DFT results

| formula | symmetry | system | theory | remark | result | measured |
|---|---|---|---|---|---|---|
| tetragonal GaIr3 | P4/mmm | - | DFT-PBEsol | doubtful | Drude plasma energy (along c) 5.375 eV | - |
| monoclinic BSF | P21/m | - | rVV10 | - | lowest optical phonon at the zone centre (negative if imaginary) 85.18 cm⁻¹ | - |
| PtAu2 | P-3m1 | - | LDA (VWN)+SOC | - | density of states within about 0.2 eV of the Fermi level 0.446 states/eV per atom; mean Fermi velocity 7.250 10⁵ m/s | - |
| orthorhombic Ag5Ir | Cmmm | - | r²SCAN+SOC | - | formation energy 0.26 eV/atom | - |
| Y2Ta2GeSi | P4mm | - | DFT-r2SCAN | - | resistivity from phonons at 300 K (in the basal plane) 77.54 μΩ cm; resistivity from phonons at 300 K (along c) 104.5 μΩ cm; electron-phonon coupling constant λ 0.716; electrons' mean free path at 300 K 2.738 nm | - |
| Li2Ga2S3Se | C2 | - | r²SCAN+D3(BJ)-ATM | doubtful: it includes the strain energy of another functional's geometry | formation energy -1.20 eV/atom | - |
| trigonal Ga2Ta3HfN2 | P3m1 | - | DFT-r2SCAN | - | density of states within about 0.2 eV of the Fermi level 0.346 states/eV per atom | - |
| orthorhombic Al5N4P | Imm2 | - | DFT-PBEsol | - | volume 11.9 Å³/atom | - |
| tetragonal AuNaS2 | P4/mbm | - | BEEF-vdW | - | mean electron effective mass 0.73 m_e | - |
| K3ClI2 | P-3m1 | - | DFT-r2SCAN | - | hole mass (harmonic mean over directions) 1.265 m_e | - |
| HfVSe2Te2 | P-3m1 | - | rVV10 | - | density of states within about 0.2 eV of the Fermi level 0.645 states/eV per atom; spin polarisation near the Fermi level 66.60 %; shear modulus (Hill average) 16.61 GPa; Young's modulus (Hill average) 43.45 GPa; elastic constant C11 69.59 GPa; elastic constant C12 35.70 GPa | - |
| NaLiS2 | P-6m2 | - | SevenNet-l3i5 (machine-learned potential) | - | lowest optical phonon at the zone centre (negative if imaginary) 46.06 cm⁻¹ | - |
| cubic PdRuHf2 | Fm-3m | - | DFT-PBEsol | - | formation energy -0.65 eV/atom | - |
| CaO2 | C2/c | +2% uniaxial strain along [010] | DFT-r2SCAN | - | volume 12.4 Å³/atom | - |
| orthorhombic SnPb2S3 | Pmmn | - | PET-MAD-S 1.6 (machine-learned potential) | - | volume 26.6 Å³/atom | - |
| CaLuTeSe | R3m | - | PET-OMat-S (machine-learned potential) | - | shear modulus (Hill average) 30.27 GPa; Young's modulus (Hill average) 76.40 GPa; elastic constant C11 92.04 GPa; elastic constant C12 28.14 GPa; elastic constant C13 40.10 GPa; elastic constant C33 80.92 GPa | - |
| GaBP2 | R3m | - | PET-OMAD-S+D3(BJ) (machine-learned potential) | - | bulk modulus 113 GPa | - |
| tetragonal SnIrCa | P4/nmm | - | PET-OMat-S (machine-learned potential) | - | bulk modulus 65 GPa | - |
| tetragonal PdPtCuTa | I-4m2 | - | SevenNet-0 (machine-learned potential) | - | shear modulus (Hill average) 44.12 GPa; Young's modulus (Hill average) 124.2 GPa; elastic constant C11 265.9 GPa; elastic constant C12 224.1 GPa; elastic constant C13 190.6 GPa; elastic constant C33 270.2 GPa | - |
| rhombohedral FeAlB2O6 | R-3 | - | PBEsol+SOC | not the ground state | largest spin moment on one atom 4.055 μB; largest orbital moment on one atom, in size 0.018 μB | - |
| monoclinic ScLiBr4 | P2/m | - | rVV10 | - | volume 27.0 Å³/atom | - |
| zinc-blende HgTe | - | uniaxial strain ∥ [111]: +2% | rSCAN | - | volume 36.0 Å³/atom | unstrained HgTe (F-43m): volume = 34.01 Å³/atom (diffraction) |
| trigonal Ga2In2Sb3As | P3m1 | - | DFT (LDA) | - | volume 29.3 Å³/atom | - |
| cubic Cr3Si | Pm-3n | - | SOGGA | - | lowest optical phonon at the zone centre (negative if imaginary) 223.2 cm⁻¹ | - |
| Ni2CuSn | I4/mmm | - | PET-MAD-S 1.6 (machine-learned potential) | without LO-TO splitting | highest zone-center phonon frequency 240 cm-1 | - |
| tetragonal Au3Ni | I4/mmm | - | DFT-PBEsol | - | formation energy 0.07 eV/atom | - |
| tetragonal AlB2N3 | P-4m2 | (001) plane strained biaxially by +0.5% | DFT-PBEsol | - | calculated smallest direct gap 3.157 eV | - |
| hexagonal Co6GdLaB4 | P6/mmm | - | DFT-r2SCAN | - | density of states within about 0.4 eV of the Fermi level 0.364 states/eV per atom; spin polarisation near the Fermi level 5.09 %; largest spin moment on one atom 6.976 μB | - |
| tetragonal Ga2ScLa | P4/mmm | [001] axis strained by +1%, remaining dimensions unchanged | DFT-HSE06 | - | calculated band gap 0.00 eV | - |
| tetragonal AlGaNiPd | P4mm | - | DFT-HSE06 | - | density of states within about 0.2 eV of the Fermi level 0.274 states/eV per atom; mean Fermi velocity 10.00 10⁵ m/s; shear modulus (Hill average) 55.57 GPa; Young's modulus (Hill average) 149.9 GPa; elastic constant C11 209.2 GPa; elastic constant C12 139.8 GPa | - |
| CsRb2LuI6 | R3 | - | DFT-r2SCAN | - | lowest optical phonon at the zone centre (negative if imaginary) 24.97 cm⁻¹; mean electronic relative permittivity 2.849; long-wavelength refractive index (mean over directions) 1.688; birefringence (extraordinary less ordinary index) -0.002 | - |
| tetragonal RhMo2Ti2 | I4/mmm | - | HSEsol | - | calculated band gap 0.00 eV | - |